Task: estimate the r²SCAN+rVV10 result for orthorhombic AgCNO (space group Cmcm, No. 63) (remark: without LO-TO splitting).
Answer: highest optical phonon frequency at Γ 2175 1/cm

As measured, ErVO4 (I41/amd) has a highest zone-centre phonon of 890 cm⁻¹ (Raman).
Task: estimate the r2SCAN result for zircon-type erbium orthovanadate (remark: without LO-TO splitting).
Answer: highest optical phonon frequency at Γ 924 1/cm

Q: What does r²SCAN+D4 give for orthorhombic HgSCNCl (space group Pnma, No. 62) (remark: without LO-TO splitting)?
A: The highest optical phonon frequency at Γ is 2152 1/cm.

Q: What does r2SCAN give for cubic cesium hexafluoroaluminate (remark: without LO-TO splitting)?
A: The highest optical phonon frequency at Γ is 564 1/cm.

Q: What does r2SCAN give for cubic Cu3La3P4 (space group I-43d, No. 220) (remark: without LO-TO splitting)?
A: The highest optical phonon frequency at Γ is 266 1/cm.

Measurements on MgSiO3 (R-3) find a highest zone-centre phonon of 802 cm⁻¹ (powder, 293 K, Raman spectroscopy).
Q: What does r2SCAN give for akimotoite (MgSiO3) (space group R-3) (remark: without LO-TO splitting)?
A: The highest optical phonon frequency at Γ is 797 1/cm.

Q: What does r²SCAN+D4 give for Sb(TeO3)F (space group P21) (remark: without LO-TO splitting)?
A: The highest optical phonon frequency at Γ is 786 1/cm.

Q: What does r²SCAN+rVV10 give for LiAgSn2Te3 (space group R3m) (remark: without LO-TO splitting)?
A: The highest optical phonon frequency at Γ is 294 1/cm.

Task: estimate the r2SCAN result for tetragonal HgCs2F4 (space group I4/mmm, No. 139) (remark: without LO-TO splitting).
Answer: highest optical phonon frequency at Γ 338 1/cm

Q: What does HSE06 give for cubic Hf2PbBaO6 (space group Fm-3m, No. 225) (remark: without LO-TO splitting)?
A: The highest optical phonon frequency at Γ is 842 1/cm.

Task: estimate the r2SCAN result for Rb2Mo3O10 (space group Pnma) (remark: without LO-TO splitting).
Answer: highest optical phonon frequency at Γ 992 1/cm

Task: estimate the r²SCAN+D4 result for zavaritskite (bismuth oxyfluoride) (remark: without LO-TO splitting).
Answer: highest optical phonon frequency at Γ 539 1/cm

Task: estimate the r²SCAN+rVV10 result for Na3AuS2 (space group R-3c) (remark: without LO-TO splitting).
Answer: highest optical phonon frequency at Γ 366 1/cm

Q: What does PBEsol give for monoclinic Sb2SeS2 (space group P21/m, No. 11) (remark: without LO-TO splitting)?
A: The highest optical phonon frequency at Γ is 300 1/cm.

Q: What does r²SCAN+rVV10 give for GaMoO4 (space group C2/m) (remark: without LO-TO splitting)?
A: The highest optical phonon frequency at Γ is 854 1/cm.

Measurements on TiO2 (rutile, P42/mnm) find a highest zone-centre phonon of 826 cm⁻¹ (single crystal, B2g mode).
Task: estimate the r2SCAN result for titanium dioxide-II (space group Pbcn, No. 60) (remark: without LO-TO splitting).
Answer: highest optical phonon frequency at Γ 822 1/cm

Q: What does r²SCAN+rVV10 give for rhombohedral ScKS2 (space group R-3m, No. 166) (remark: without LO-TO splitting)?
A: The highest optical phonon frequency at Γ is 340 1/cm.

Q: What does HSE06 give for orthorhombic SrSbO2Br (space group Cmcm, No. 63) (remark: without LO-TO splitting)?
A: The highest optical phonon frequency at Γ is 601 1/cm.

Q: What does r2SCAN give for BaC4O4 (space group I41/a) (remark: without LO-TO splitting)?
A: The highest optical phonon frequency at Γ is 1814 1/cm.

Q: What does r2SCAN give for tetragonal SLAO (SrLaAlO4) (space group I4mm, No. 107) (remark: without LO-TO splitting)?
A: The highest optical phonon frequency at Γ is 659 1/cm.

As measured, PdK2C2 (P-3m1) has a highest zone-centre phonon of 1850 cm⁻¹ (powder, Raman).
Q: What does r2SCAN give for trigonal PdK2C2 (space group P-3m1, No. 164) (remark: without LO-TO splitting)?
A: The highest optical phonon frequency at Γ is 1868 1/cm.

Task: estimate the r2SCAN result for Pb2OF2 (space group P42/mcm) (remark: without LO-TO splitting).
Answer: highest optical phonon frequency at Γ 446 1/cm

Task: estimate the r2SCAN result for BaH2TeO2F4 (space group Pmn21) (remark: without LO-TO splitting).
Answer: highest optical phonon frequency at Γ 3549 1/cm

Q: What does r²SCAN+rVV10 give for orthorhombic Cd2CuCsTe3 (space group Ama2, No. 40) (remark: without LO-TO splitting)?
A: The highest optical phonon frequency at Γ is 190 1/cm.